DFT results

UHfTa2C4 (P63/mmc)
functional: PBE
formation energy: -0.7 eV atom⁻¹

RbVMoCl6 (P3m1)
functional: PBE
formation energy: -1.3 eV atom⁻¹

tungsten trioxide (Cmcm)
functional: r²SCAN+rVV10
formation energy: -2.2 eV atom⁻¹
experimental value: WO3 (distorted ReO3 type): formation enthalpy = -200 kcal/mol (298 K)

Cs2PdBr2Cl3 (Immm)
functional: HSEsol
formation energy: -1.4 eV atom⁻¹

Li2CrCl4 (C2/m)
functional: PBE
formation energy: -1.5 eV atom⁻¹

MnFe2IrPt2 (P4/mmm)
functional: PBE
formation energy: -0.3 eV atom⁻¹

TiOTe (P4/nmm)
functional: r²SCAN+rVV10
formation energy: -2.0 eV atom⁻¹

Hf2NbTe2 (I4/mmm)
functional: PBE
formation energy: -0.6 eV atom⁻¹

ScPt2Ag (Fm-3m)
functional: PBE
formation energy: -0.7 eV atom⁻¹

NiThTe3 (Cmcm)
functional: r2SCAN
formation energy: -0.9 eV atom⁻¹

AlWO4 (C2/m)
functional: r²SCANh
formation energy: -2.7 eV atom⁻¹

Si2O3(OH)2·2H2O (Cc)
functional: r²SCAN+rVV10
formation energy: -1.8 eV atom⁻¹
experimental value: H6Si2O7 (phase not stated): formation enthalpy = -611.2 kcal/mol (298 K)

KCrIr3P4 (P2)
functional: r2SCAN
formation energy: -0.5 eV atom⁻¹

LiCl·H2O (Pmm2)
functional: r²SCAN+rVV10
formation energy: -1.5 eV atom⁻¹
experimental value: LiCl(H2O)1 (phase not stated): formation enthalpy = -170.31 kcal/mol, or -1.4771 eV/atom (298 K)

Li2BeMo2O5 (Cm)
functional: r²SCAN+U
formation energy: -2.2 eV atom⁻¹

FeVSb2O8 (Pmm2)
functional: r²SCAN+U
formation energy: -1.9 eV atom⁻¹

CsIO2 (Amm2)
functional: r²SCAN+rVV10
formation energy: -0.9 eV atom⁻¹

cesium sulfide (P4/nmm)
functional: r²SCAN+rVV10
formation energy: -1.2 eV atom⁻¹
experimental value: Cs2S (Pnma): formation enthalpy = -339 kJ/mol (298 K)

BaAgO2Br (Fmmm)
functional: r²SCAN+rVV10
formation energy: -1.5 eV atom⁻¹

ordered Cs0.5Li0.5H (P4/nmm)
functional: PBE
formation energy: -0.2 eV atom⁻¹

Ti2SnS5 (C2/m)
functional: r²SCAN+rVV10
formation energy: -1.2 eV atom⁻¹

CaSiP2 (I-42d)
functional: r²SCANh
formation energy: -0.8 eV atom⁻¹

CsLiWO4 (I-4)
functional: PBE
formation energy: -2.3 eV atom⁻¹

CsZnMoF6 (Imma)
functional: r²SCAN+U
formation energy: -2.8 eV atom⁻¹

PbZrF8 (I-4m2)
functional: r²SCAN+rVV10
formation energy: -3.1 eV atom⁻¹

phosphorus oxynitride (C2/m)
functional: r²SCAN+rVV10
formation energy: -1.3 eV atom⁻¹
experimental value: PON (alloy, I-42d): formation enthalpy = -371.7 kJ/mol, or -1.284 eV/atom (298 K, high-temperature solution calorimetry in sodium molybdate melt)

lutetium monoxide (Fm-3m)
functional: HSE06
formation energy: -2.6 eV atom⁻¹

GeSi2O6 (C2)
functional: r2SCAN
formation energy: -2.6 eV atom⁻¹

Cr3Mn3Ga2C2 (R-3m)
functional: PBE
formation energy: 0.0 eV atom⁻¹

TmNi4In (F-43m)
functional: PBE
formation energy: -0.4 eV atom⁻¹

NiFeOF3 (Pmn21)
functional: r²SCAN+U
formation energy: -2.2 eV atom⁻¹

V3Cr2OsSi2 (Pmm2)
functional: r2SCAN
formation energy: -0.4 eV atom⁻¹